B20 CoGe [P213] by PBEsol -> formation energy -0.30 eV per atom
α-Ga2O3 [R-3c], (0001) biaxial strain, ε = +3% by optB88-vdW -> hole mass (harmonic mean over directions) 1.643 m_e
Sc2Ge2Te5 [P-3m1] by rVV10 -> mean electron effective mass 0.52 electron masses
In3GaP4 [Amm2], -1.5% biaxial strain in the (001) plane by PBEsol -> mean electron effective mass 0.07 electron masses
4H-SiC by PBE -> volume 10.5 Å³ per atom [lab value: SiC (R3m): volume 10.33 Å³/atom (diffraction)]
FeNi2O4 [Fd-3m], (001) biaxial strain, ε = +0.8% by PBE (remark: doubtful) -> volume 9.6 Å³ per atom
Nb3MoS4Se4 [Pm] by LDA (remark: doubtful) -> density of states within about 0.4 eV of the Fermi level 0.582 states/eV per atom
PbZnSSe [P4/mmm] by r2SCAN -> volume 23.0 Å³ per atom
LaZn2 [Imma] by r2SCAN -> volume 22.1 Å³ per atom [lab value: volume 23.00 Å³/atom (diffraction)]
C [Fmmm] by rev-vdW-DF2 -> longest distance from C to its first shell of neighbours 1.424 Å
IrPd [P-3m1] by LDA -> volume 14.0 Å³ per atom
Sc2S2Se [I-4m2], at 3 GPa by PW91 -> volume 23.3 Å³ per atom